With r2SCAN, we obtain for Ag2P3 in C2/m a calculated E_gap of 0.6 eV.
Calculations on magnesium nitride chloride in P63/mmc, #194 with r2SCAN yield a calculated E_gap of 3.1 eV.
Calculations on LiSiON in Iba2 with HSE06 yield a calculated E_gap of 7.1 eV.
With GW (G0W0 from r²SCAN), we obtain for caesium hexafluoroantimonate in Fm-3m, #225 a calculated E_gap of 11.5 eV.
With r2SCAN, we obtain for cubic perovskite CrBaO3 in Pm-3m, #221 a calculated E_gap of 0.0 eV.
Calculations on Sc2BaSe4 in Cmcm, #63 with HSE06 yield a calculated E_gap of 1.4 eV.
With r2SCAN, we obtain for AuTi3H3 in Pm-3n, #223 a calculated E_gap of 0.0 eV.
Calculations on Pt2LuGe2 in P4/nmm, #129 with r2SCAN yield a calculated E_gap of 0.0 eV.
Calculations on MnNdSiH in P4/nmm, #129 with r2SCAN (remark: 4f levels left out) yield a calculated E_gap of 0.0 eV.
With r²SCAN+D4, we obtain for TaTe2Br6 in P-1, #2 a calculated E_gap of 1.1 eV.
Calculations on SnHgTl2Te4 in I-42m, #121 with HSEsol yield a calculated E_gap of 0.4 eV.
With r2SCAN, we obtain for GaHg2TlSe4 in P-421c, #114 a calculated E_gap of 1.8 eV.
Experimentally, Y2O2S (P-3m1) has a band gap of 4.8 eV. With HSE06, we obtain for diyttrium dioxide sulfide in Amm2, #38 a calculated E_gap of 3.7 eV.
In experiments on Eu2SiO4 (P21/c), the band gap is 2.5 eV (295 K, optical absorption edge). Calculations on europium(II) orthosilicate in P21/m, #11 with r²SCAN+rVV10 yield a calculated E_gap of 0.5 eV.
Calculations on Co3Na2Sb2O7 in P3, #143 with r²SCAN+U yield a calculated E_gap of 2.6 eV.
Calculations on Cr2RhIr in P63/mmc with r2SCAN yield a calculated E_gap of 0.0 eV.
Calculations on LiMoNS in Cm with r²SCAN+rVV10 yield a calculated E_gap of 0.2 eV.
With r2SCAN, we obtain for TaGaAl2 in I4/mmm a calculated E_gap of 0.0 eV.
With r²SCAN+rVV10, we obtain for Sr5As3H in P63/mcm, #193 a calculated E_gap of 1.0 eV.
With HSE06, we obtain for CsKNiAs2 in Pmma a calculated E_gap of 1.5 eV.
With HSE06, we obtain for aluminium orthoborate in R-3, #148 a calculated E_gap of 7.2 eV.
With PBE0, we obtain for ThSr2F8 in I4/mmm, #139 a calculated E_gap of 9.8 eV.
Calculations on CrHgPb2O6 in Cmc21, #36 with r2SCAN yield a calculated E_gap of 1.6 eV.
Calculations on FeScH3 in Cmcm, #63 with r2SCAN yield a calculated E_gap of 0.0 eV.